Mo₃Co₃Al₂ (space group R32, #155), under an applied pressure of 4 GPa by LDA → calculated VBM–CBM gap 0.0 eV
MgHg₄SSeTe₃ (space group Cm, #8) by HSE06 → calculated VBM–CBM gap 0.2 eV
NaInSnO₄ (space group I4̄, #82) by SCAN0 → calculated VBM–CBM gap 4.4 eV
GaAl₂N₂P (space group P3m1, #156) by HSE06 → calculated VBM–CBM gap 0.0 eV
In₄Ga₂As₃Sb₃ (space group P3m1, #156) by HISS → calculated VBM–CBM gap 0.0 eV
In₃GaAlAs₅ (space group Cm, #8) by B3LYP → calculated VBM–CBM gap 0.7 eV
RuW₂N₃ (space group Cm, #8), in the TiW₂N₃ lattice by mBEEF → calculated VBM–CBM gap 0.0 eV
ScNaTe₂ (space group P4̄2₁m, #113) by GW (G0W0@r²SCAN) → calculated VBM–CBM gap 1.8 eV; vs measured: ScNaTe2 (R-3m): band gap = 1.2 eV (powder, optical absorption)
ZnAl₂O₄ spinel by DD-PBE0 → calculated VBM–CBM gap 7.1 eV
TiNb₂Mo₃ (space group Cmm2, #35), under biaxial strain of +1.2% in the (100) plane by PBEsol → calculated VBM–CBM gap 0.0 eV
VPt (space group P4/mmm), -2% biaxial strain in the (001) plane by LDA (VWN) → calculated VBM–CBM gap 0.0 eV
KMgP (space group P4/nmm, #129) by r²SCAN → calculated VBM–CBM gap 2.3 eV
zinc-blende GaN, +2.25% [111] uniaxial strain, lateral dimensions fixed by revPBE0 → calculated VBM–CBM gap 3.5 eV; vs measured: unstrained GaN (cubic, F-43m): band gap = 3.3 eV
chalcopyrite CuAlS₂ (space group I4̄2d, #122), +3% uniaxial strain parallel to [001] by HSE06 → calculated VBM–CBM gap 3.1 eV; vs measured: unstrained CuAlS2 (chalcopyrite, I-42d): band gap = 3.5 eV
CaTlInBrCl₃ (space group Cm, #8) by GW (G0W0@HSE06) → calculated VBM–CBM gap 5.1 eV
CoSb3 (space group Im-3) by HSE06 → calculated VBM–CBM gap 0.7 eV; vs measured: band gap = 0.23 eV (skutterudite)
K₂ZnS₂ (space group Ibam, #72) by r²SCAN+D4 → calculated VBM–CBM gap 3.2 eV; vs measured: optical gap = 3.9 eV (powder, diffuse reflectance)
CS₁₄ (space group R3̄m, #166) by vdW-DF-cx → calculated VBM–CBM gap 2.1 eV
GaAl7N8 (space group Cmmm), +2% biaxial strain in the (001) plane by mBJ → calculated VBM–CBM gap 4.3 eV
HfSi₅C₆ (space group R3, #146) by PBEsol → calculated VBM–CBM gap 1.2 eV
ZrTi₃ (space group Cmcm, #63) by r²SCAN → calculated VBM–CBM gap 0.0 eV; vs measured: Ti0.75Zr0.25 (alloy, α (hcp), P63/mmc): band gap = 0 eV (a metal, no gap)
CdHg5Se2Te4 (space group Cm) by sX-LDA → calculated VBM–CBM gap 0.0 eV
Ga₄NSbPAs (space group I4̄, #82) by r²SCANh → calculated VBM–CBM gap 0.8 eV
AlGa₃NAs₃ (space group Pm, #6) by HSE06 → calculated VBM–CBM gap 0.0 eV